compound  symmetry  case  method  remark  result  lab value
monoclinic Ca$_{4}$FeNi$_{2}$C$_{5}$  C2/m, #12  +1.5% biaxial strain in the (001) plane  DFT-HSE06  not the ground state  theoretical electronic band gap 0.00 eV  -
tetragonal elemental lead  I4/mmm, #139  -  DFT-HSE06  -  theoretical electronic band gap 0.00 eV  Pb (Fm-3m): band gap = 0 eV (a metal, no gap)
cubic LiVPtZn  F$\bar{4}$3m, #216  -  optB88-vdW  -  K$_{0}$ 142 GPa  -
HfTi2Ga4  Immm  at 8 GPa  PET-MAD-S 1.6 (machine-learned potential)  -  average volume per atom 15.4 Å³/atom  -
α-stannous selenide  -  +1.12% shear strain between [010] and [001]  r2SCANh  -  theoretical electronic band gap 1.26 eV  unstrained SnSe (Pnma): band gap = 0.9 eV (approximate)
monoclinic ZrMoWO$_{8}$  Cm, #8  at 6 GPa  DFT-PBEsol  -  theoretical direct gap E$_{g}$,dir 3.191 eV  -
tetragonal MnAgGa$_{2}$  P4/mmm, #123  -  DFT-PBEsol  -  K$_{0}$ 116 GPa  -
NbCu3Al2  P63/mmc  -  DFT-HSE06  -  heat of formation -0.19 eV atom⁻¹  -